Simulation summary

K4CuZn3F12 (Im-3m); DFT (r2SCAN); magnetic moment: 0.00 μB/atom
Ti<sub>4</sub>SiPN<sub>2</sub> (P-6m2); DFT (r2SCAN); plasma frequency ω<sub>p</sub>: 3.90 eV; √⟨v_F²⟩: 4.62 ×10⁵ m/s; figure of merit ρ<sub>0λ</sub>: 15.6 ×10⁻¹⁶ Ω m²; smallest principal plasma frequency: 2.92 eV; ω<sub>p</sub>,max: 4.30 eV; best-axis ρλ: 13.1 ×10⁻¹⁶ Ω m²
RuCoS<sub>4</sub> (P2<sub>1</sub>/c); DFT (r2SCAN); magnitude of C<sub>Q</sub>(Ru): 36.8 MHz; highest Ru NQR frequency: 10.4 MHz
Y2Fe5Si4 (Fmmm); DFT (r2SCAN); calculated E<sub>gap</sub>: 0.00 eV
BiSb3S6 (P21/m); r2SCAN+rVV10 shifted to the HSE06 gap; calculated absorption onset relative to the band gap: 0.37 eV; direct optical absorption onset E<sub>onset</sub> at 10 μm⁻¹: 2.42 eV; optical absorption coefficient for vertical transitions at a wavelength of 589 nm: 3.4 per μm; ideal solar cell efficiency for a 0.5 μm thick absorber with direct absorption only: 21.6 %
InPd<sub>6</sub>Mg (P-6m2); DFT (r2SCAN); average interband contribution to Im(ε) in the 800–2500 nm range: 35
MnTaSi (P-62m); DFT (r2SCAN); bulk modulus K: 170 GPa
ZrUAcO<sub>6</sub> (P-31c); r2SCAN+U; absolute value of the spin moment μ<sub>S</sub> at the U site (SOC included): 0.83 μB; total spin mag. moment incl. SO coupling: 0.94 μB per formula unit
VCrLiO<sub>4</sub> (Imma); r2SCAN+U; magnetic moment: 0.00 μB/atom
ScKBr<sub>4</sub> (C2/c); r2SCAN+SOC; hole-band spin splitting: 0.00 meV; spin-splitting coefficient α<sub>VB</sub>: 0.00 eV Å; spin splitting of the conduction band: 0.00 meV; spin-splitting coefficient α<sub>CB</sub>: 0.00 eV Å
HfYLa<sub>2</sub>N<sub>4</sub> (P2/m); DFT (r2SCAN); shear modulus G: 107 GPa; Young's modulus E: 265 GPa; Poisson's ratio ν: 0.24; crystallographic density D<sub>x</sub>: 8.13 g/cc; K: 170 GPa; universal anisotropy index A^U: 0.04
Sn<sub>2</sub>Sr<sub>8</sub>Ge (C2/m); DFT (r2SCAN); average QTAIM charge of Sr: 1.02 e; average QTAIM charge of Sn: -2.69 e; average QTAIM charge of Ge: -2.79 e
AlNiTi (P-62m); DFT (r2SCAN); electronic DOS at the Fermi energy: 0.53 per eV per atom
NiZn2In (Cmcm); DFT (r2SCAN); interband part of Im ε(ω) at a photon energy of 0.5 eV: 59; interband part of Im ε(ω) at a photon energy of 0.75 eV: 57; interband part of Im ε(ω) at a photon energy of 1 eV: 33; interband part of Im ε(ω) at a photon energy of 1.25 eV: 33; interband part of Im ε(ω) at a photon energy of 1.5 eV: 32; interband part of Im ε(ω) at a photon energy of 2 eV: 25
CdBiO<sub>2</sub>Cl (P2<sub>1</sub>/m); r2SCAN+rVV10; bulk modulus K: 58 GPa
Ta<sub>2</sub>TiS<sub>4</sub> (C2/m); DFT (r2SCAN); average volume per atom: 17.5 A^3/atom
Mg<sub>4</sub>CuO<sub>5</sub> (I4/mmm); r2SCAN+U; formation enthalpy: -2.56 eV/atom
AlAgSc (P6<sub>3</sub>/mmc); DFT (r2SCAN); hyperbolic bandwidth: 0.09 eV; average interband contribution to Im(ε) in the 800–2500 nm range: 19
InMg<sub>4</sub>La<sub>5</sub> (P4/mmm); DFT (r2SCAN) (remark: metallic, and in good metals electrons carry most of the heat); bulk modulus divided by modulus of rigidity: 1.84; longitudinal wave speed c<sub>L</sub>: 3.57 km/s; speed of sound (transverse waves): 2.01 km/s; mean sound speed: 2.23 km/s; Debye temperature T<sub>D</sub>: 211 K; κ<sub>L</sub>,min: 0.42 W/m-K
Au<sub>5</sub>Ba<sub>6</sub>Sb (Immm), 121Sb Mössbauer spectrum; DFT (r2SCAN); Sb Mössbauer isomer shift with respect to InSb: 0.73 mm/s; quadrupolar coupling constant at the Sb nucleus: 0.58 mm/s; zz component of the Sb electric-field-gradient tensor in its principal axis system: -1.32 ×10²¹ V/m²; EFG asymmetry parameter η at the Sb site: 0.08
LiCeTiO4 (P4/nmm); r2SCAN+U; magnetic moment: 0.14 μB/atom
gadolinium scandate (P6<sub>3</sub>/mmc); DFT (r2SCAN); single-crystal elastic constant C11: 256 GPa; single-crystal elastic constant C12: 130 GPa; single-crystal elastic constant C13: 114 GPa; single-crystal elastic constant C33: 229 GPa; single-crystal elastic constant C44: 86.8 GPa
UMoO4 (Cmmm); r2SCAN+U; electron mass parallel to the c-axis: 1.6 m_0; m<sub>e</sub>* along b: 5.2 m_0; a-axis electron effective mass: 41 m_0
RbCoAsCl6 (C2); r2SCAN+U+rVV10; J<sub>s</sub>: 0.14 T
Rh<sub>2</sub>Mn<sub>3</sub>Se<sub>8</sub> (C2/m); DFT (r2SCAN); energy above the convex hull: 73 meV/atom; E<sub>coh</sub> per atom: 3.75 eV/atom; crystallographic density D<sub>x</sub>: 5.89 g/cc
ZnRh<sub>6</sub>As<sub>4</sub> (P-6m2); DFT (r2SCAN); average QTAIM charge of Rh: -0.15 e; average QTAIM charge of Zn: 0.58 e; average QTAIM charge of As: 0.08 e
Sn<sub>2</sub>AlBa<sub>3</sub>O<sub>9</sub> (P-3m1); DFT (r2SCAN); J<sub>s</sub>: 0.058 T; spin polarization at the Fermi level: -94 %
uranium antimonide (R-3m); r2SCAN+rVV10; magnetic moment at the U site: 2.62 μB; magnetic moment at the Sb site: -0.10 μB; vs lab value: USb (Fm-3m): ordered moment 2.8 μB (for U)
BiSn3Se6 (P21/m); r2SCAN+rVV10; NN Sn–Se separation: 2.69 Å; NN Bi–Se separation: 2.81 Å
α-lanthanum sulfide; r2SCAN+rVV10; electron density-of-states effective mass: 0.62 m_0; electron effective density of states (Nc) at 300 K: 1.2e+19 cm⁻³; ΔE to next CB: 0.61 eV; effective mass of a hole (m*<sub>h</sub>): 1.0 m_0; valence band DOS mass: 1.1 m_0; valence band effective density of states N<sub>v</sub> at 300 K: 2.8e+19 cm⁻³
BaPtAu11 (C2/m); DFT (r2SCAN); Ba 5d projected DOS at the Fermi level (states/eV per Ba atom): 0.28; Pt 5d projected DOS at the Fermi level (states/eV per Pt atom): 0.41; Au 5d projected DOS at the Fermi level (states/eV per Au atom): 0.081
In<sub>3</sub>Ti<sub>3</sub>Hf (P6<sub>3</sub>/m); DFT (r2SCAN); zz component of the Hf electric-field-gradient tensor in its principal axis system: 17.0 ×10²¹ V/m²; EFG asymmetry parameter η at the Hf site: 0.09; magnitude of C<sub>Q</sub>(Hf): 1386 MHz; highest Hf NQR frequency: 297 MHz; zz component of the Ti electric-field-gradient tensor in its principal axis system: 2.76 ×10²¹ V/m²; EFG asymmetry parameter η at the Ti site: 0.61